GLLB-SC gives Li3Sb (Fm-3m) (+1.6% uniaxial strain along [110]) a calculated lowest direct band-gap energy E_dir of 3.328 eV. Experimentally, Li3Sb (Fm-3m) has a smallest direct gap of 3.1 eV (film, optical). GW (G0W0@PBE) predicts that rock-salt zinc monoxide (Fm-3m, No. 225) has a calculated lowest direct band-gap energy E_dir of 3.471 eV. In experiments on ZnO (P63mc), the band gap is 3.2 eV (300 K). HSE06@PBE gives wurtzite GaN (P63mc) (at 3 GPa) a calculated lowest direct band-gap energy E_dir of 3.323 eV. In experiments on GaN (wurtzite, P63mc) at ambient pressure, the band gap is 3.4 eV (at Γ). GLLB-SC gives zinc-blende InP (F-43m) (+0.75% uniaxial strain along [001]) a calculated lowest direct band-gap energy E_dir of 1.425 eV. When unstrained InP (sphalerite, F-43m) is measured, the band gap is 1.35 eV (at Γ). r²SCAN+D3(BJ) gives tripotassium phosphide (Fm-3m, No. 225) a calculated lowest direct band-gap energy E_dir of 1.530 eV. DFT-HSE06 gives yttrium sesquioxide (P-3m1, No. 164) (at the lattice parameters of La2O3) a calculated lowest direct band-gap energy E_dir of 5.015 eV. Experimentally, unstrained Y2O3 (Ia-3) has a band gap of 5.6 eV (approximate). DFT-r2SCAN gives GaBP2 (R3m, No. 160) a calculated lowest direct band-gap energy E_dir of 1.517 eV. HSE06@PBE gives InBN2 (P-4m2) (+0.5% biaxial strain in the (110) plane) a calculated lowest direct band-gap energy E_dir of 1.928 eV.